Computed values

| Crystal | Symmetry | System | expt. | Method | Remark | Result |
|---|---|---|---|---|---|---|
| orthorhombic tridymite (SiO$_2$) | C222$_1$ | (1 1 0) slab, 4.4 Å thick | SiO2 (amorphous): mean surface energy = 0.259 J/m² (296 K, surface enthalpy, dried precipitated silica gel, heat of solution calorimetry) | MACE-MPA-0+D3(BJ) (machine-learned potential) | - | E$_{surf}$ 0.69 J m-2 |
| TiAu$_4$ | C2/m | Au-site Ag, 1 of 24 replaced | - | SevenNet-0 (machine-learned potential) | - | energy of substitution 0.14 eV |
| TiPdGe | P$\bar{6}$2m | - | a = 6.603, c = 3.7 Å (X-ray diffraction) | GGA-PBEsol | - | lattice constant a 6.553 Å; c-axis lattice parameter 3.688 Å; ρ 8.244 g cm⁻³; average distance from each atom to its closest neighbor 2.549 Å; minimum distance between any two atoms 2.466 Å |
| AgCuAl | - | (100) film, around 8 angstroms thick, outermost silver swapped out for platinum | - | DFT-LDA | doubtful | D(E) averaged from about 0.2 eV below to about 0.2 eV above E$_F$ 0.373 states/eV per atom |
| Hf$_2$SSe$_2$Te | P3m1 | - | - | rev-vdW-DF2 | - | elastic constant C$_{44}$ 11.07 GPa; Poisson's ratio (Voigt–Reuss–Hill average) 0.223 |
| CdS(11$\bar{2}$0) | P6$_3$/mmc | 7.6 Å thick | CdS (P63mc): ionisation energy = 7.26 eV (photoemission) | GGA-PBE | - | ionization energy 6.22 eV |
| NiAl$_2$(0 0 1) | Immm | 4.0 Å thick | - | GGA-PBE | - | average distance from each atom to its closest neighbor 2.613 Å; slab thickness d between the centres of the outermost atoms 2.638 Å; minimum distance between any two atoms 2.613 Å |
| 3R-CaSi$_2$ | - | Si-site As, 1 of 32 replaced | - | LAK | doubtful: it includes the strain energy of another functional's geometry | energy of substitution 0.04 eV |
| AgCuAl6 | Pmmm | Zn substituting for Cu, 1 in 4 | - | GGA-PBE | doubtful | D(E) averaged from about 0.4 eV below to about 0.4 eV above E$_F$ 0.302 states/eV per atom |
| Zr4Co7Ge6 | Im-3m | Ta substituting for Zr, 1 in 8 | - | PET-OMat-S (machine-learned potential) | - | energy of substitution 1.30 eV |
| SnGeSeS$_3$ | P1 | - | - | GGA-PBEsol | - | excess enthalpy over a mechanical mixture of I$\bar{4}$ SnGeS$_4$ and I$\bar{4}$ SnGeSe$_4$ 1.774 meV/atom |
| MgCd2ZnTe4 | I-4 | - | - | GGA-PBEsol | - | elastic constant C$_{33}$ 54.99 GPa; elastic constant C$_{44}$ 20.60 GPa; Poisson's ratio (Voigt–Reuss–Hill average) 0.338; longitudinal sound velocity v$_l$ (polycrystalline) 3.421 km s⁻¹; transverse elastic wave velocity in the polycrystal 1.692 km s⁻¹; Debye temperature from elastic constants 177.6 K |